Computed values

crystal & symmetry & theory & bulk modulus [GPa] & experiment \\
\hline
In2Se3 & R-3 & r2SCAN+rVV10 & 49 & In2Se3 (beta' (monoclinic, layered), C2/m): bulk modulus = 41.7 GPa (powder, synchrotron XRD in diamond anvil cell) \\